DFT results

We ran DFT-r2SCAN on Y<sub>2</sub>VO<sub>8</sub>P (I-4m2, No. 119) and found that its cell volume per atom is 12.7 Å³/atom.

We ran rev-vdW-DF2 on CuTe<sub>5</sub> (Cmcm, No. 63) and found that its cell volume per atom is 28.5 Å³/atom.

When Ti<sub>3</sub>O<sub>2</sub>N<sub>2</sub> (Cmmm, No. 65) is calculated with DFT-r2SCAN, the cell volume per atom is 10.3 Å³/atom.

We ran r2SCAN+U on lithium zinc vanadate (R3) and found that its cell volume per atom is 13.0 Å³/atom.

We ran DFT-r2SCAN on CoFe<sub>2</sub> (I4/mmm, No. 139) and found that its cell volume per atom is 11.5 Å³/atom.

We ran DFT-r2SCAN on Zn<sub>3</sub>Hg (Pm-3m, No. 221) and found that its cell volume per atom is 16.5 Å³/atom.

When HfMgH<sub>4</sub> (R3m, No. 160) is calculated with DFT-r2SCAN, the cell volume per atom is 8.6 Å³/atom.

When Sc<sub>3</sub>Sb<sub>2</sub>Te (P6<sub>3</sub>/mmc, No. 194) is calculated with r2SCAN+rVV10, the cell volume per atom is 25.2 Å³/atom.

We ran DFT-r2SCAN on Sr4Zn4Sn19 (I-43m) and found that its cell volume per atom is 30.5 Å³/atom.

We ran DFT-r2SCAN on Fe<sub>2</sub>GdLaO<sub>6</sub> (Pm, No. 6) and found that its cell volume per atom is 12.4 Å³/atom.

We ran DFT-r2SCAN on Li<sub>2</sub>O (I4<sub>1</sub>/amd, No. 141) and found that its cell volume per atom is 10.7 Å³/atom. When Li2O (Fm-3m) is measured, the volume is 8.19 Å³/atom (diffraction).

When OsHfLuB<sub>2</sub> (P4/mbm, No. 127) is calculated with DFT-r2SCAN, the cell volume per atom is 13.4 Å³/atom.